DFT results

formula  space group  system  functional  remark  result  experimental value
AlAsInSb  Pmm2  (001) plane strained biaxially by -1%  PBE  -  lowest zone-centre optic mode frequency (negative when imaginary) 56.30 1/cm  -
NbSi8TaTi6  Pmm2  -  SevenNet-l3i5 (machine-learned potential)  -  lowest zone-centre optic mode frequency (negative when imaginary) -49.71 1/cm  -
HfO8SiZr2  I-4  -  SevenNet-0 (machine-learned potential)  -  lowest zone-centre optic mode frequency (negative when imaginary) 61.52 1/cm  -
HfIr2  Fd-3m  -  LDA  -  lowest zone-centre optic mode frequency (negative when imaginary) -91.82 1/cm  -
MoS2 (molybdenum disulfide)  -  2D form, in the unit cell of MoSe2  Stillinger-Weber (force field)  -  lowest zone-centre optic mode frequency (negative when imaginary) 260.7 1/cm  -
GeSe6Sn2  P-31m  ε_biax = +2.4% in the (0001) plane, all other strains zero  LDA  -  lowest zone-centre optic mode frequency (negative when imaginary) 56.27 1/cm  -
Al2LuO6Y  I-42m  -  MACE-MPA-0 (machine-learned potential)  -  lowest zone-centre optic mode frequency (negative when imaginary) -196.0 1/cm  -
L12 AuPd3  -  (110) plane strained biaxially by +1%  PBEsol  -  lowest zone-centre optic mode frequency (negative when imaginary) 122.7 1/cm  -
AsBeLi  P4/nmm  +1% strain applied along the [100] axis  LDA  -  lowest zone-centre optic mode frequency (negative when imaginary) 114.3 1/cm  -
HfSeTe  P2/m  -  MACE-MPA-0+D3(BJ) (machine-learned potential)  -  lowest zone-centre optic mode frequency (negative when imaginary) 52.76 1/cm  -
GaInO6Y2  R3  -  MACE-MPA-0+D3(BJ) (machine-learned potential)  -  lowest zone-centre optic mode frequency (negative when imaginary) 130.0 1/cm  -
Pt2Mo-type Ni2V  -  uniaxial [100] strain of +2%, laterally clamped  r2SCAN  -  lowest zone-centre optic mode frequency (negative when imaginary) 184.5 1/cm  -
Lu3NbO7  Cmcm  -  MACE-MPA-0+D3(BJ) (machine-learned potential)  -  lowest zone-centre optic mode frequency (negative when imaginary) -95.43 1/cm  -
La2Ag2Hf3O10  I4/mmm  -  MACE-MPA-0+D3(BJ) (machine-learned potential)  -  lowest zone-centre optic mode frequency (negative when imaginary) -110.4 1/cm  -
4H-silicon carbide  -  +1% strain applied along the [0001] axis  r2SCAN  -  lowest zone-centre optic mode frequency (negative when imaginary) 199.8 1/cm; orientationally averaged electronic relative permittivity ε_r,∞ 6.648; direction-averaged n(0) 2.578; refractive index difference n_e − n_o 0.065  SiC (4-layer polytype, P63mc): size of the birefringence = 0.0543 (doped, at 584 nm, interference fringes in a prism); unstrained SiC (4-layer polytype, P63mc): electronic permittivity = 6.78 (along c, fit to measured refractive indices); unstrained SiC (4H, P63mc): refractive index = 2.6
Sn2GeZnO4  -  sheet  MACE-MPA-0 (machine-learned potential)  -  lowest zone-centre optic mode frequency (negative when imaginary) -122.3 1/cm  -
ordered Sn0.25Si0.75  R3m  -  PET-MAD-S 1.6 (machine-learned potential)  -  lowest zone-centre optic mode frequency (negative when imaginary) 79.57 1/cm  -
MoN2Nb  P-6m2  under 2.5 GPa  MACE-MPA-0 (machine-learned potential)  -  lowest zone-centre optic mode frequency (negative when imaginary) 177.6 1/cm  -
ReO3-type tungsten trioxide  -  ε_biax = +1.5% in the (110) plane, all other strains zero  PBEsol  doubtful  lowest zone-centre optic mode frequency (negative when imaginary) -359.3 1/cm  -
CdZn3O4  Amm2  -  SevenNet-l3i5 (machine-learned potential)  -  lowest zone-centre optic mode frequency (negative when imaginary) 39.15 1/cm  -
ordered Ge0.375Si0.625  P3m1  ε_biax = -1.5% in the (0001) plane, all other strains zero  PBEsol  -  lowest zone-centre optic mode frequency (negative when imaginary) 60.05 1/cm  -
HfZrSe2Te2  P2/m  -  MACE-MPA-0 (machine-learned potential)  doubtful: it relaxed to a cell whose proportions differ from the given one's by over 8%  lowest zone-centre optic mode frequency (negative when imaginary) 45.54 1/cm  -
rutile germanium dioxide  -  -1.6% strain applied along the [100] axis  SevenNet-l3i5 (machine-learned potential)  -  lowest zone-centre optic mode frequency (negative when imaginary) 156.2 1/cm  -
chalcopyrite silver gallium sulfide  I-42d  -  LDA  -  lowest zone-centre optic mode frequency (negative when imaginary) 27.77 1/cm  -